Y<sub>2</sub>SiSe (space group R-3m) was studied in PET-OMat-S (machine-learned potential) (remark: without LO-TO splitting), where its ω<sub>max</sub>(Γ) equals 299 1/cm.

Within N12, Ca<sub>3</sub>Cu<sub>7</sub>Zn<sub>2</sub> (space group R-3m) is found to have a V/N of 16.4 Å^3/atom.

Cu<sub>2</sub>CdHfS<sub>4</sub> (space group Fmm2) was studied in MACE-MPA-0 (machine-learned potential), where its V/N equals 21.8 Å^3/atom.

Al substituting for Sn in Cs2SrSn2S4 (space group C2/m) (1 in 6) was studied in HSE, where its calculated widest gap in the density of states around E<sub>F</sub> equals 0.739 eV and its calculated energy gap between occupied and unoccupied states equals 0.000 eV.

A Pt atom occupying an Ag lattice site in AgIF<sub>6</sub> (space group Fm-3m) (site fraction 1/4) was studied in DD-r2SCANH (remark: doubtful), where its calculated widest gap in the density of states around E<sub>F</sub> equals 2.568 eV, its M<sub>tot</sub> per cell equals 0.000 μ_B and its maximum local spin moment equals 0.000 μ_B.

Within GGA-PBEsol, the (001) HfNi<sub>4</sub>P<sub>2</sub> surface (space group P4<sub>2</sub>/mnm) (film thickness 8.8 Å) is found to have a workfunction of 4.64 eV.

VCl<sub>2</sub>I (space group Amm2) was studied in HISS, where its maximum local spin moment equals 1.872 μ_B.

Ca<sub>2</sub>Ir<sub>2</sub>In (space group P4/mbm) was studied in PET-OMAD-S (machine-learned potential), where its elastic stiffness constant C<sub>44</sub> equals 34.03 GPa, its Poisson's ratio from the Hill-averaged bulk and shear moduli equals 0.338, its longitudinal wave velocity of the polycrystalline aggregate equals 3.855 km s⁻¹, its polycrystalline transverse sound velocity equals 1.907 km s⁻¹ and its θ<sub>D</sub> from elastic constants equals 229.6 K.

the (001) perovskite SrIrO<sub>3</sub> surface (film thickness 8.3 Å) was studied in DFT-LDA, where its calculated VBM–CBM gap equals 0.00 eV. In the lab, bulk SrIrO3 (Pnma) shows a band gap of 0 eV (a metal, no gap).

Within HSE, an As atom occupying a Te lattice site in LiLuSTe (space group P3m1) (site fraction 1/9) is found to have a calculated widest gap in the density of states around E<sub>F</sub> of 2.246 eV and a calculated energy gap between occupied and unoccupied states of 0.000 eV.

Within vdW-DF3-opt2, ZrPt<sub>2</sub>S<sub>6</sub> (space group C2/m) is found to have a m<sub>e</sub>* of 0.89 m_e.

A neutral Cu-on-Yb antisite defect in YbCu<sub>2</sub> (space group P6<sub>3</sub>/mmc) (36-atom supercell, Yb-rich conditions) was studied in GGA-PBEsol, where its defect formation energy equals 1.19 eV.

A neutral vacancy on the Au sublattice (next to 7 Au, 1 Ba and 6 Pd) in BaPd<sub>5</sub>Au<sub>7</sub> (space group C2) (26-atom cell, μ<sub>i</sub> = μ<sub>i</sub>(pure element)) was studied in HSE (remark: doubtful: it includes the strain energy of another functional's geometry), where its defect formation energy equals 1.01 eV.

the (11-20) Ca<sub>5</sub>Mg surface (space group P-6m2) (film thickness 5.7 Å) was studied in AM05, where its electronic DOS in a window of about ±0.2 eV centered on the Fermi energy equals 1.040 states/eV per atom.

A Sc atom occupying a Ni lattice site in Ni<sub>2</sub>In<sub>3</sub> (space group P-3m1) (Sc doping level: 8.33%) was studied in r²SCAN, where its electronic DOS in a window of about ±0.4 eV centered on the Fermi energy equals 0.356 states/eV per atom.

Within DFT-LDA, the (110) double perovskite Ba<sub>2</sub>CaWO<sub>6</sub> surface (space group Fm-3m) (film thickness 11.8 Å) is found to have an ionisation energy of 5.43 eV.